Computed values

- NiAs-type chromium monotelluride: DFT-PBEsol lattice constant a 4.042 Å, cell parameter along the c axis 5.949 Å [measured: a = 3.97, c = 6.19 Å (295 K, X-ray diffraction)]
- ZrTi4N5 (I4/m): DFT-PBEsol average DOS within approximately ±0.2 eV of the Fermi level 0.427 states/eV per atom
- cubic MoTa3 (Fm-3m): EAM (force field) G_VRH 76.62 GPa, Hill Young's modulus E_H 204.3 GPa, alloy formation energy referenced to the Im-3m phases of molybdenum and tantalum -85.63 meV atom⁻¹, Poisson's ratio from the Hill-averaged bulk and shear moduli 0.333, longitudinal wave velocity of the polycrystalline aggregate 4.466 km s⁻¹, v_t (polycrystal) 2.234 km s⁻¹
- SrSi2 (P4332), (001) surface, 9.7 Å film: WC specific surface energy 0.99 J m⁻²
- rhombohedral HfTiCN (R3m), neutral nitrogen monovacancy, supercell of 28 atoms: MS2 average DOS within approximately ±0.4 eV of the Fermi level 0.271 states/eV per atom
- monoclinic AlMn2As (100) surface (P21), 4.7 Å thick: DFT-PBE average distance from each atom to its closest neighbor 2.477 Å, distance between the top and bottom atomic planes of the slab 3.955 Å, minimum atomic pair distance r_min 2.437 Å
- tetragonal Ti2CN (P4/mmm), substitutional niobium on the titanium site (next to 2 C and 4 N), 1 out of 16: DFT-r2SCAN energy of substitution 1.29 eV
- rhombohedral CoRu3Mo3 (11-20) surface (R3m), 6.7 Å thick: DFT (LDA) (remark: doubtful: it includes the strain energy of another functional's geometry) specific surface energy 3.14 J m⁻²
- orthorhombic CoMgO2 (100) surface (Pmn21), 6.6 Å thick: PBE+U (remark: not the ground state) IP 4.44 eV
- La2Ru6InSi3 (Pmm2), Lu substituting for La (next to 2 In, 2 La, 12 Ru and 4 Si), 1 in 4: DFT-PBEsol average DOS within approximately ±0.4 eV of the Fermi level 0.855 states/eV per atom
- α-zirconium monosilicide (001) surface, 10.6 Å thick: DFT-r2SCAN average DOS within approximately ±0.2 eV of the Fermi level 0.634 states/eV per atom
- orthorhombic hafnium germanate (HfGeO4) (Cmmm): DFT-PBE calculated band gap E_g 1.44 eV
- tetragonal PZT 50/50 (Pb2ZrTiO6) (I4mm): DFT-PBE average high-frequency dielectric constant 6.408, mean long-wavelength refractive index 2.531, Δn (n_e − n_o) -0.071 [measured: PbZr0.5Ti0.5O3 (alloy, P4mm): refractive index = 2.54 (film, ellipsometry at 633 nm); PbZr0.5Ti0.5O3 (perovskite, P4mm): electronic permittivity = 5.64 (film, spectroscopic ellipsometry)]
- W3MoSe5Te3 (P3m1), neutral W vacancy (next to 6 Te), 36-atom cell, from the pure elements: rev-vdW-DF2 (remark: doubtful) E_f 2.41 eV
- monoclinic CuAg2Co (010) surface (C2/m), 5.4 Å thick: PW91 (remark: doubtful: it includes the strain energy of another functional's geometry) specific surface energy 1.24 J m⁻²
- monoclinic GaAl3In2Sb2As4 (C2): PET-OMAD-S+D3(BJ) (machine-learned potential) volume per atom 25.6 A^3/atom